First-principles data

LiMgAgSn [F-43m] by PET-MAD-S 1.6 (machine-learned potential) -> Hill-averaged shear modulus G_H 17.78 GPa, polycrystalline Young's modulus (Hill) 48.20 GPa, elastic stiffness c11 59.09 GPa, elastic stiffness c12 54.01 GPa, elastic stiffness c44 47.76 GPa, Poisson's ratio (Voigt–Reuss–Hill average) 0.356
rhombohedral Zn2HfGeO6 [R3] by SevenNet-0 (machine-learned potential) -> B_0 196 GPa
tetragonal CrAlHfN3 [I4mm] by MACE-MPA-0 (machine-learned potential) -> lowest Γ-point phonon frequency excluding acoustic modes (imaginary reported as negative) 121.8 cm-1
hexagonal La2BiAlO6 [P-6m2] by HSE06@PBE -> calculated E_g 3.2 eV
monoclinic CoPdGe2 [P2_1] by PET-OMat-S (machine-learned potential) -> lowest Γ-point phonon frequency excluding acoustic modes (imaginary reported as negative) 75.55 cm-1
Ga3AlO6 [Cm], +1% uniaxial strain along [001] by PBE+D3(BJ) -> calculated E_g 2.7 eV; vs measured: Al0.5Ga1.5O3 (alloy, monoclinic beta, C2/m): band gap = 5.15 eV (film, XPS energy loss onset)
monoclinic Cr4TiVC4 [C2/m] by LDA (remark: doubtful: it includes the strain energy of another functional's geometry) -> enthalpy of formation -0.3 eV/atom
tetragonal ScGaAl2Sb4 [P4/mmm] by SevenNet-0 (machine-learned potential) (remark: without LO-TO splitting) -> maximum zone-center phonon frequency (no LO-TO splitting) 181 cm-1
BaCl2 [P-62m] by RPBE+D3 (remark: doubtful: it includes the strain energy of another functional's geometry) -> total energy with respect to the Pnma structure 5.60 meV/atom
PbSiO3 [Pm-3m] by HSE06@PBE -> calculated direct gap E_g,dir 4.275 eV
trigonal AuBiS2 [P3m1] by GGA-PBE -> density of states N(E) averaged over approximately E_F ± 0.2 eV 0.256 states/eV per atom, avg. Fermi velocity v_F 5.158 10⁵ m/s
CoNiTe2 [P-3m1], -2% uniaxial strain along [0001] by GGA-PBE -> volume 18 Å³/atom